Computed values

Within HISS, RuPtCuAl₃ (#139) is found to have a calculated Eg of 0.0 eV.
Within hybrid DFT (HSE06), LaRhIn₂ (#63) is found to have a lowest zone-center optical phonon frequency (negative if imaginary) of 75.27 cm⁻¹.
Within hybrid DFT (HSE06), Na₂SnCd₂Te₄ (#12) is found to have a lowest zone-center optical phonon frequency (negative if imaginary) of -44.85 cm⁻¹.
Within DFT (PBEsol), ordered CdS₀.₂₅Se₀.₇₅ (#47) is found to have a lowest zone-center optical phonon frequency (negative if imaginary) of -41.47 cm⁻¹.
Ag₂CdSiSeTe₃ (#8) (-3.6% biaxial strain in the (100) plane) was studied in hybrid DFT (HSE06), where its volume per atom equals 29 A^3/atom.
4H-Ag (P63/mmc) (+2.4% uniaxial strain along [11-20]) was studied in hybrid DFT (HSE06), where its volume per atom equals 18 A^3/atom. Experimentally, unstrained Ag (P63/mmc) has a volume of 18.04 Å³/atom (diffraction).
Within DFT (r2SCAN), BaScMg2In2 (P-3m1) is found to have a ρ0λ along c of 44.34 10⁻¹⁶ Ω m².
Sc5Co4Ni (P4/mmm) (+2.4% uniaxial strain along [100]) was studied in SevenNet-l3i5 (machine-learned potential) (remark: without LO-TO splitting), where its maximum zone-center phonon frequency (no LO-TO splitting) equals 293 cm⁻¹.
TiAuGa (#216) (-2.4% biaxial strain in the (001) plane) was studied in DFT (r2SCAN), where its volume per atom equals 18 A^3/atom.
Within r²SCAN+rVV10, WPdNi₂ (#119) is found to have a volume per atom of 13 A^3/atom.
Within hybrid DFT (HSE06), AgHg2InSe2S2 (Cm) is found to have a calculated minimum vertical band gap of 0.380 eV.
Ga₄AlN₂Sb₃ (#160) was studied in DFT (PBEsol), where its ΔEf equals 0.1 eV atom⁻¹.